With HSE06, we obtain for ordered Mg0.5Zn0.5S(11-20) (P3m1) (7.8 Å thick layer) a surface energy σ of 0.48 J/m².
Calculations on AgBCdHgSe4 (I-4) with revTPSS (remark: doubtful: it includes the strain energy of another functional's geometry) yield an E_f of -0.16 eV atom⁻¹.
Calculations on AsBeHSr(11-20) (P3m1) (4.0 Å thick layer) with MS-B86bl yield a VBM depth below vacuum of 4.05 eV.
Calculations on Rh5V4(1 0 0) (I4/mmm) (8.0 Å thick layer) with HSE12 yield a calculated energy band gap of 0.00 eV.
With PBEsol, we obtain for the neutral Ta self-interstitial in MoP3TaW (Pmm2) (supercell of 48 atoms) a DOS within ~0.4 eV of EF of 0.430 states/eV per atom.
With HSE06, we obtain for Fe5Mn2(1 0 0) (P-1) (8.7 Å thick layer) a DOS within ~0.2 eV of EF of 0.274 states/eV per atom, a spin polarisation in the vicinity of the Fermi level of -8.24 % and a largest local magnetic moment (spin contribution) of 4.239 Bohr magnetons.
Calculations on an Ag substitutional on Ir in AlGa4Ir (I4/mcm) (25% Ag substitution) with AM05 (remark: doubtful: the k-mesh, or the interpolation on it, may be too coarse) yield a DOS within ~0.4 eV of EF of 0.330 states/eV per atom.
Calculations on a sheet of uranyl difluoride (UO2F2) (R-3m) (1-layer slab) with rVV10 yield an electron affinity χ of 6.78 eV.
With PBEsol, we obtain for BaCaPt (P4/nmm) an elastic constant C44 of 11.55 GPa, a Poisson's ratio (Hill) of 0.345, a vL (polycrystal) of 2.840 km/s, a transverse sound velocity vt of the polycrystalline aggregate of 1.381 km/s and a θD^el of 148.9 K.
Calculations on neutral Ba on the Ca site in BaCaInZn (F-43m) (supercell of 32 atoms) with HSE06 yield a DOS within ~0.4 eV of EF of 0.623 states/eV per atom.
With GW (G0W0@r2SCAN), we obtain for ordered Zr0.5Ti0.5O2(1 0 0) (P-421m) (7.1 Å thick layer) a calculated direct band gap of 5.176 eV. In experiments on bulk Zr0.5Ti0.5O2 (alloy, Pbcn), the band gap is 3.65 eV (diffuse reflectance at room temperature).
Calculations on a B substitutional on C (site 2 of 2) in CMoTi (R3m) (1/8 substitution) with HSE12 yield a DOS within ~0.4 eV of EF of 0.443 states/eV per atom.
Calculations on Au2CaMg(11-20) (R-3m) (7.0 Å thick layer) with r2SCAN+SOC yield a work function Φ of 3.15 eV.
With HSE06, we obtain for a Pb substitutional on Ge (site 1 of 2) in Ba4Ge2O (P21/m) (1/8 substitution) a substitutional energy of -0.21 eV.
With HSE06, we obtain for La4SSbSe2(1 1 0) (Imma) (12.2 Å thick layer) (remark: doubtful: it includes the strain energy of another functional's geometry) a surface energy σ of 0.49 J/m².
Calculations on NiSiSnSr (Pm) with optB86b-vdW (remark: doubtful: it includes the strain energy of another functional's geometry) yield an alloy formation enthalpy from the Cmcm parent compounds SrNiSi2 and SrNiSn2 of 53.13 meV/atom.